compound	space group	system	theory	remark	result	experiment
InBi	F-43m	(110) surface, 4.8 Å film	r²SCAN	doubtful: it includes the strain energy of another functional's geometry	surface energy 0.28 J/m2	-
potassium hexafluoroplatinate(IV)	P-3	H_i× defect, cell size N_atoms = 27	GGA-PBE	-	net spin moment of the cell 1 μB; largest spin moment on one atom 0.657 μB	-
SnSi2Ge3	P3m1	(11-20) surface, 8.0 Å film, hydrogen-capped	HSE	-	calculated smallest direct gap 1.750 eV	-
B20 ruthenium monosilicide	-	Si_Ru× defect, cell size N_atoms = 32	GGA-PBEsol	doubtful	net spin moment of the cell 0.387 μB; largest spin moment on one atom 0.037 μB	-
Hf3SSe5	P31m	freestanding sheet, 2-layer	r²SCAN+D3(BJ)	-	cleavage energy 0.34 J/m2	-
Cl2HfN2Ti	P21/m	-	MACE-MPA-0+D3(BJ) (machine-learned potential)	-	volume 18.0 Å³/atom	-
In2S6Zn3	P3m1	V_In× defect (6-fold site), 33-atom supercell, referenced to the pure elements	r²SCAN+D3(BJ)	-	defect formation energy 5.45 eV	-
AlGaO6Y2	R-3	-	GGA-PBEsol	-	hole mass (harmonic mean over directions) 1.062 m_e; highest zone-centre vibration of the computed cell 735.0 cm⁻¹	-
N3TiZr2	P2/m	Nb_Zr defect (site 2 of 3), 25% Nb-doped	rSCAN	-	density of states within about 0.4 eV of the Fermi level 0.393 states/eV per atom	-
perovskite magnesium metagermanate(100)	-	7.7 Å thick film	HSE06@PBE	-	calculated smallest direct gap 3.682 eV	bulk MgGeO3 (Pbca): optical gap = 5.68 eV (polycrystal, 295 K, diffuse reflectance)
BaZrO3	I4/mcm	neutral Ba vacancy, 30-atom cell, from the pure elements	PBE+rVV10L	doubtful: it includes the strain energy of another functional's geometry	defect formation energy 8.66 eV	-
W4Mo	R-3m	-	GGA-PBEsol	-	volume 15.6 Å³/atom	-